Computed values

Compound & Space group & Case & Method & Result & expt. \\
\hline
Nb2Ru3Co & R-3m & - & r²SCAN & calculated electronic band gap 0.0 eV & - \\
cubic F₃Fe & Pm3̄m & spins parallel & r²SCAN & volume per atom 14 Å3/atom & F3Fe (R-3c): volume 12.98 Å³/atom (diffraction) \\
H₂O₆P₂Zr & P3̄m1 & +0.8% biaxial strain in the (0001) plane & r2SCAN+D3(BJ) & volume per atom 12 Å3/atom & unstrained H2O6P2Zr (P-3m1): volume 12.89 Å³/atom (diffraction) \\
Ag₂IrMn₃ & Pm & -2% biaxial strain in the (001) plane & PBEsol & magnetization M 0.5 Bohr magnetons per atom & - \\
Cu₂O₅Sr₂ & Pbam & +2.4% uniaxial strain along [100], other dimensions held & r²SCAN & mean nearest-neighbour distance 2.027 Å; minimum first-shell distance around Cu 1.848 Å; longest Cu bond length in the first coordination shell 2.120 Å & - \\
LaSi₄Y₃ & Cm & Cm order with 44% unlike pairs & HSE06 & density of states within about 0.4 eV of the Fermi energy 0.496 states/eV per atom & - \\
Co₂CuNi & P4mm & - & PBEsol & density of states within about 0.2 eV of the Fermi energy 1.000 states/eV per atom; Fermi velocity averaged over the Fermi surface 2.909 10⁵ m/s; spin polarization ratio near the Fermi energy -66.36 %; maximum atom-resolved spin moment 1.576 μ_B; E_MCA (positive: easy axis, negative: easy plane) -0.042 meV atom⁻¹; MAE density (easy axis if positive) -0.636 MJ/m³ & - \\
MoWZr₁₀ & P1̄ & - & r²SCAN & a-axis lattice constant 5.815 Å; lattice parameter b 6.846 Å; c 7.716 Å; density 7.546 g/cc; mean nearest-neighbour distance 2.880 Å & - \\
Se₃TeV₂ & R3m & - & PBEsol+DMFT & maximum dynamically screened moment of a d shell in the paramagnetic state 0.746 μ_B; largest instantaneous d-shell magnetic moment 1.962 μ_B; mass enhancement factor 1.750 & - \\
MoPt2-type Ni₂V & - & - & PET-OMAD-S (machine-learned potential) & volume per atom 11 Å3/atom & volume 11.57 Å³/atom (diffraction) \\
Bi₂S₃Sb₂ & R3̄m & - & PET-OMAD-S+D3(BJ) (machine-learned potential) & K_0 50 GPa & - \\
CoGePdSi₃ & R3m & - & HSE12+SOC & volume per atom 14 Å3/atom & - \\